orthorhombic ordered W<sub>0.5</sub>Mo<sub>0.5</sub>O<sub>3</sub> (space group Pmc2<sub>1</sub>), ultrathin sheet, 2-layer-thick film
functional: LAK
remark: doubtful
electron affinity: 8.35 eV

trigonal Cd<sub>3</sub>S<sub>2</sub>Se(11-20) slab (space group P3m1), t<sub>film</sub> = 8.5 Å
functional: PBE
surface energy γ: 0.30 J/m^2

trigonal GaY<sub>2</sub>N<sub>3</sub> (space group P3m1), substitutional carbon impurity at the nitrogen site (C<sub>N</sub>) (next to 4 Y), site fraction 1/12
functional: PBEsol
net spin magnetic moment per cell: 1 Bohr magnetons
largest on-site spin moment: 0.286 Bohr magnetons

tetragonal Zn<sub>4</sub>Te<sub>2</sub>SeS (space group P-42m)
functional: PBE
cell volume per atom: 25.8 Å3/atom

monoclinic RuCoSi<sub>2</sub>(100) slab (space group P2<sub>1</sub>), t<sub>film</sub> = 13.8 Å
functional: PBE
net magnetic moment μ: 0.08 Bohr magnetons per atom

trigonal GaB<sub>2</sub>Al<sub>3</sub>N<sub>6</sub> (space group P31m), substitutional mercury impurity at the boron site (Hg<sub>B</sub>), Hg doping level: 25%
functional: revPBE+D3
calculated widest band gap in the vicinity of the Fermi level: 2.194 eV
calculated gap between the highest occupied and lowest unoccupied levels: 0.000 eV

Ga3P2As (space group Cm), (010) surface, 11.7 Å film
functional: PBEsol
electron affinity: 4.21 eV

cubic CaHF(110) slab (space group F-43m), t<sub>film</sub> = 9.7 Å
functional: PBE
surface energy γ: 0.54 J/m^2

tetragonal SnPb<sub>5</sub>O<sub>8</sub> (space group P4<sub>2</sub>2<sub>1</sub>2)
functional: PBE
average electron effective mass: 0.34 m₀

monoclinic ordered GeS<sub>0.5</sub>Se<sub>0.5</sub> (space group P2<sub>1</sub>/m), ultrathin sheet, 2-layer-thick film
functional: GLLB-SC
average electron effective mass: 0.25 m₀

rock-salt NaBr (space group Fm-3m)
functional: PET-OMat-S (machine-learned potential)
aggregate compressional wave velocity V<sub>P</sub>: 3.419 km s⁻¹
transverse elastic wave velocity in the polycrystal: 1.933 km s⁻¹
Debye temperature from elastic constants: 212.0 K
observed: longitudinal speed of sound 3.28 km/s (at 298 K), transverse speed of sound 1.912 km/s (rock salt, 300 K, Hill average of single-crystal elastic constants, ultrasonic pulse), Debye temperature 225 K (from elastic constants at 4.2 K)

hexagonal VN(11-20) slab (space group P6<sub>3</sub>/mmc), t<sub>film</sub> = 6.9 Å
functional: PBE
vacuum work function: 3.79 eV
observed: VN (Fm-3m): work function 3.56 eV

In4AlGa3S4Se4 (space group Pm)
functional: r2SCAN+D4
hole effective mass m<sub>h</sub>* harmonically averaged over directions: 0.338 m₀

2H-SiC (space group P63mc), (10-10) surface, 16.0 Å film, hydrogen-capped
functional: PBE
valence band maximum below the vacuum level: 4.95 eV

trigonal NbSi<sub>2</sub> (space group P3<sub>1</sub>12), substitutional vanadium impurity at the niobium site, site fraction 1/9
functional: PBE
unit-cell parameter a: 4.791 Å
c: 6.588 Å
doped-site bond distance d<sub>avg</sub>, averaged over the 10 nearest neighbours: 2.663 Å
lattice volume change on a per-atom basis: -1.325 %

monoclinic Na<sub>2</sub>ZnHfO<sub>4</sub>(010) slab (space group C2/m), t<sub>film</sub> = 6.3 Å
functional: PBEsol
valence band maximum below the vacuum level: 4.96 eV

orthorhombic TiRuO<sub>4</sub>(010) slab (space group Cmmm), t<sub>film</sub> = 10.0 Å
functional: revPBE
net magnetic moment μ: 0.24 Bohr magnetons per atom

monoclinic PdNiGeSi (space group P2<sub>1</sub>/m), neutral germanium-site vacancy (V<sub>Ge</sub>), supercell of 32 atoms
functional: r2SCAN
DOS near E<sub>F</sub> (about ±0.4 eV): 0.321 states/eV per atom

tetragonal HfZrSi<sub>2</sub>O<sub>8</sub> (space group I-4), substitutional fluorine impurity at the oxygen site (F<sub>O</sub>) (site 1 of 2), site fraction 1/16
functional: PBE
unit-cell parameter a: 4.799 Å
c: 10.62 Å
avg. dopant–NN distance: 1.724 Å
lattice volume change on a per-atom basis: 1.735 %

rhombohedral ordered Ga<sub>0.5</sub>Al<sub>1.5</sub>O<sub>3</sub> (space group R3), neutral aluminum-site vacancy (V<sub>Al</sub>) (site 2 of 3), 40-atom cell, μ<sub>i</sub> = μ<sub>i</sub>(pure element)
functional: PBE
remark: doubtful: it includes the strain energy of another functional's geometry
defect formation enthalpy ΔH<sub>f</sub>: 11.67 eV

ScInGaAl2N5 (space group Cm)
functional: PBEsol
ΔH<sub>mix</sub> relative to In<sub>2</sub>GaAl<sub>2</sub>N<sub>5</sub> (Imm2) and Sc<sub>2</sub>GaAl<sub>2</sub>N<sub>5</sub> (Imm2): -3.511 meV per atom

trigonal Zn<sub>6</sub>Se<sub>2</sub>STe<sub>3</sub> (space group P31m)
functional: PBE
cell volume per atom: 25.9 Å3/atom

In, (001)-oriented slab, ca. 11 Å thick, outermost indium exchanged for tin
functional: PBEsol
mean distance to the closest neighbouring atom: 3.262 Å
vertical height h between the lowest and highest atoms: 9.001 Å
shortest interatomic distance between a substituted site and the remainder of the film: 3.256 Å

hexagonal Na<sub>2</sub>CuTiS<sub>4</sub> (space group P-6m2), substitutional niobium impurity at the titanium site (Nb<sub>Ti</sub>), site fraction 1/4
functional: PBEsol
substitution energy: 0.68 eV